DFT results

With r²SCAN+rVV10, we obtain for Mg₃NiSb (magnesium nickel antimonide) [No. 3] a volume per atom of 22 Å^3/atom.

With r²SCAN, we obtain for W₂FePd intermetallic [No. 129] a volume per atom of 15 Å^3/atom.

With r²SCANh, we obtain for Li₂FeF₄ (lithium iron fluoride) [No. 55] (remark: the magnetic order is undecided) a largest atom-resolved magnetic moment of 3.42 μ_B, a J_s of 0.00 T and an energy of the lowest non-ferromagnetic order relative to the ferromagnetic state of 0.0 meV per magnetic atom.

Calculations on MgSe (magnesium selenide) [No. 136] with r²SCAN yield a ρ_calc of 3.13 g cm⁻³, a ΔE vs. competing phases of 30 meV atom⁻¹ and an E_coh per atom of 3.56 eV atom⁻¹. When MgSe (phase not stated) is measured, the cohesive energy is 662 kJ/mol (heats of formation). When MgSe (rock salt, Fm-3m) is measured, the density is 4.21 g/cm³.

Calculations on CaCuMgVSe₄ [No. 1] with r²SCAN yield an E_form of -1.2 eV atom⁻¹.

With r²SCAN, we obtain for the (0001) face of paraelectric BaAl₂O₄ a surface energy per unit area of 1.2 J m⁻².

Calculations on Cu₃ScO₃ (copper scandium oxide) [No. 49] with r²SCAN yield a ρ_calc of 4.96 g cm⁻³, a ΔE vs. competing phases of 94 meV atom⁻¹ and an E_coh per atom of 5.08 eV atom⁻¹.

With r²SCAN+rVV10, we obtain for Mg₃O₂S [No. 143] a volume per atom of 12 Å^3/atom.

Calculations on CaBi₂TeSe₃ [No. 160] with r²SCAN yield a ρ_calc of 6.38 g cm⁻³, a ΔE vs. competing phases of 12 meV atom⁻¹ and an E_coh per atom of 3.28 eV atom⁻¹.

With r²SCAN, we obtain for SnGe3O8 [Immm] a volume per atom of 10 Å^3/atom.

Calculations on Y₁₅Fe₄ScTa₄O₄₀ [No. 6] with r²SCAN+U yield an E_form of -3.5 eV atom⁻¹.

Calculations on quartz-type BPO₄ [No. 152] with r²SCAN0 yield an E_form of -2.5 eV atom⁻¹.

Calculations on epsilon-TiO with r²SCAN yield a volume per atom of 10 Å^3/atom. In the lab, TiO (Fm-3m) shows a volume of 9.11 Å³/atom (diffraction).

Calculations on VWN₃ (vanadium tungsten nitride) [No. 14] with r²SCAN yield a net magnetic moment μ of 0.0 μB per atom.

Calculations on the (112) face of Ti₂NbSn intermetallic [No. 131] with r²SCAN yield a surface energy per unit area of 1.8 J m⁻².

Calculations on the (112) face of Co₅Ni₂ intermetallic [No. 12] with r²SCAN yield a work function Φ of 5.0 eV.